Calculated properties

With DFT-r2SCAN, we obtain for Mg(OH)F (magnesium hydroxide fluoride) [Pmn2₁] a magnetic moment of 0.00 μB per atom.
Calculations on cinnabar-type mercury(II) selenide with DFT-HSE06 yield a calculated band gap Eg of 1.42 eV. As measured, HgSe (F-43m) has a band gap of 0.0 eV (zero-gap material).
Calculations on SrPd₃B [Pm3̄m] with a learned potential, on a structure that the potential relaxed and DFT didn't yield a MLIP-relaxed volume (no DFT relaxation) of 16.22 Å³ per atom, a ΔEf with both energy and relaxation from an ML potential instead of DFT of -0.469 eV atom⁻¹ and a ML-potential decomposition energy (negative if stable, structure relaxed by the potential and not by DFT) of 87 meV per atom.
Calculations on monoclinic lithium metaborate with r²SCAN, of the electrons alone, at long wavelengths yield a Δn of 0.114 and an optical refractive index of 1.597.
Calculations on Hg₂GeSe₄ [I4̄] with DFT-HSE06 yield a calculated band gap Eg of 1.24 eV. In the lab, it shows an optical gap of 1.17 eV (at an unstated temperature, by diffuse reflectance).
Calculations on NaNi₂Ge₂ [I4/mmm] with DFT-PBE yield an E_f of -0.23 eV atom⁻¹.
Calculations on LuInTe [P4/nmm] with r²SCAN+rVV10 yield a minimum plasma frequency over polarization directions of 3.56 eV.
With phonons alone in r²SCAN, at 300 K, we obtain for C15 LaPt₂ an electron MFP at 300 K from r²SCAN of 9.7 nm.
Calculations on Zr₂NH [P3m1] with DFT-r2SCAN yield a mass per unit volume of 6.54 g/cm³, an E_hull (compound itself excluded from the hull) of -49 meV per atom, a cohesive energy (E_coh) of 5.92 eV atom⁻¹ and a DOS at the Fermi level of 0.20 per eV per atom.
With DFT-r2SCAN, we obtain for NaSrBe2Ge2 [P63/mmc] an E_f of -0.16 eV atom⁻¹.
With linear response in r²SCAN, we obtain for Li₄RhH₄ [I4/m] an electron-phonon coupling parameter λel-ph of 0.32.
With DFT-HSE06, we obtain for LiSnF3 [R3m] a calculated smallest direct band-gap energy Eg,dir of 5.21 eV.
Calculations on SrLaCu2Sb2 [P-3m1] with DFT-r2SCAN yield a mass per unit volume of 6.48 g/cm³, an E_hull (compound itself excluded from the hull) of 54 meV per atom, a cohesive energy (E_coh) of 3.98 eV atom⁻¹ and a DOS at the Fermi level of 0.38 per eV per atom.
With DFT-r2SCAN, we obtain for MnFeAs [P6̄2m] an E_f of -0.21 eV atom⁻¹.
With r²SCAN+rVV10, we obtain for LiCa2CuSb4 [Pm] an E_f of -0.65 eV atom⁻¹.
Calculations on (NO)(BrF₄) [I4cm] with DFT-HSE06 yield a calculated smallest direct band-gap energy Eg,dir of 3.28 eV.
With DFT-r2SCAN, we obtain for CsCl-type AuCd a magnetic moment of 0.00 μB per atom.
With DFT-r2SCAN, we obtain for BaCaNb4O8 [P-1] an E_f of -2.88 eV atom⁻¹.
Calculations on LiSbS2 [C2/c] with r²SCAN+rVV10 with independent particles and HSE06's gap yield an independent-particle electronic dielectric constant of 10.82, a spread of the absorption onset energy E_onset between polarisations of 0.95 eV, a theoretical maximum solar cell efficiency for a film 500 nm thick of 15.5 % and an abs. coeff. (589 nm) of 15.10 per μm.
Calculations on CdCl2-type cadmium dibromide with r²SCAN+D4 yield a closest approach in energy of the top valence band to the next lower band around the VBM of 0.00 eV, a hole effective mass in the lightest direction of 1.01 m_0, a hole effective mass in the heaviest direction of 1.99 m_0, a splitting between the top two valence bands at the VBM of 0.75 eV and a hole effective mass averaged in the layer plane of 1.99 m_0.
Calculations on Ba₂GaAlGe₂ [P6̄m2] with r²SCAN+rVV10 yield an E_f of -0.62 eV atom⁻¹.
With r²SCAN+rVV10, we obtain for Na₂ZnSe₂ [Ibam] an E_f of -1.10 eV atom⁻¹.
Calculations on MgIn₂Te₄ (magnesium indium telluride) [P4̄2m] with r²SCAN+rVV10 yield a V/N of 35.2 Å³ per atom.
Calculations on KBa₂ClF₄ [P4/mmm] with DFT-r2SCAN yield a V/N of 23.3 Å³ per atom.